Simulation summary

Formula	Space group	Case	lab value	Method	Remark	Result
L10 PdAu	P4/mmm	-	-	EAM (force field)	-	polycrystalline shear modulus in the Voigt-Reuss-Hill approximation 37.73 GPa; E_Hill 105.7 GPa; ΔE_mix vs. Fm3̄m Au and Fm3̄m Pd -38.91 meV/atom
PdNi	P6̄m2	(112̄0)-oriented surface, 6.6 Å thick layer	-	DFT (r2SCAN)	-	magnetic moment per atom 0.6 μ_B/atom
Sb₂S₃	Pnma	2D sheet, 1 monolayer	-	HSE06@PBE	-	ionization potential 5.7 eV
α-AgGaO₂	R3̄m	(112̄0)-oriented surface, 6.0 Å thick layer	-	DFT (LDA)	doubtful: it includes the strain energy of another functional's geometry	surface energy σ 1.2 J/m²
HfNi3	R-3m	(0001) surface, 19.0 Å film	-	r²SCAN+rVV10	-	DOS near E_F (about ±0.2 eV) 0.259 states/eV per atom
BaPd₂As₂	P2/m	-	-	DFT-PBEsol	-	lattice parameter a 4.331 Å; b 4.331 Å; c 5.601 Å
BP	R3̄m	(112̄0)-oriented surface, 8.1 Å thick layer	-	DFT-PBEsol	-	ionization potential 5.4 eV
alpha-PbO2-type ZnF₂	-	neutral V_Zn, 24-atom simulation cell	-	DFT (LDA)	-	total magnetic moment per cell 1.908 μ_B; largest local magnetic moment (spin contribution) 0.115 μ_B
ZrTiO4	Pmn21	(100) surface, 3.9 Å film	-	DFT (r2SCAN)	-	electron affinity (EA) 3.2 eV
BaAg2S2	P-3m1	(10-11) surface, 13.5 Å film	-	DFT-PBEsol	-	electron affinity (EA) 4.0 eV
cubic Ag2O	Pn-3m	(111) surface, 5.4 Å film	-	HSE06+D3(BJ)	-	ionization potential 5.8 eV
InTaS₂Se₂	Pm	2D sheet, 3-layer	-	PET-OMAD-S+D3(BJ) (machine-learned potential)	-	energy of cleavage 0.7 J/m²
3R-TaS2	R3m	-	TaS2 (Fmm2): volume = 35.06 Å³/atom (diffraction)	r²SCAN+D3(BJ)	-	volume per atom 19 Å3/atom
cubic BaSnO₃	Pm3̄m	Sr_Ba, on 1 of 8 sublattice sites	-	DFT-PBEsol	doubtful: it includes the strain energy of another functional's geometry	substitutional energy 0.0 eV
Ga₃AsSb₂	P3m1	Mg_Ga (next to 3 As and 1 Sb), on 1 of 12 sublattice sites	-	DFT (LDA)	-	DOS near E_F (about ±0.4 eV) 0.142 states/eV per atom
fluorite-type Al₂Cu	Fm3̄m	(111)-oriented surface, 6.6 Å thick layer	-	WC	-	DOS near E_F (about ±0.2 eV) 0.550 states/eV per atom
LaAuAl3	I4mm	Zn substituting for Al (4-fold site), 1 in 15	-	SevenNet-0 (machine-learned potential)	-	substitutional energy 0.3 eV
ordered W₀.₇₅Mo₀.₂₅	Cmmm	-	-	DFT-PBE	-	heat of formation 0.0 eV per atom
ordered Ge₀.₁Si₀.₉	Cm	neutral Ge_Si (site 2 of 9), supercell size: 30 atoms, chemical potential limit: Si-rich	-	AM05	doubtful: it includes the strain energy of another functional's geometry	ΔE_f 0.0 eV
Sc₂AlN₃	P3̄m1	(101̄0)-oriented surface, 10.8 Å thick layer	-	DFT (LDA)	-	electron affinity (EA) 3.4 eV
21R-SiC	R3m	B substituting for C (site 1 of 7), 14.3% B	-	DFT (LDA)	-	calculated HOMO-LUMO gap 0.000 eV
Ge3N4	I-43d	C substituting for N, 1 in 16	-	PBE+D3	-	total magnetic moment per cell 1 μ_B; largest local magnetic moment (spin contribution) 0.424 μ_B
TiSiC₂	P6₃mc	(101̄0)-oriented surface, 13.8 Å thick layer	-	PET-OMat-S (machine-learned potential)	-	surface energy σ 1.5 J/m²
Fe	R3̄m	at a (111) biaxial strain of +4.5%	unstrained Fe (γ (fcc), Fm-3m): ordered moment = 0.7 μB (for Fe, approximate, metastable γ-Fe at low temperature)	DFT (LDA)	-	DOS near E_F (about ±0.4 eV) 0.965 states/eV per atom; spin polarization near E_F 24.72 %; largest local magnetic moment (spin contribution) 2.247 μ_B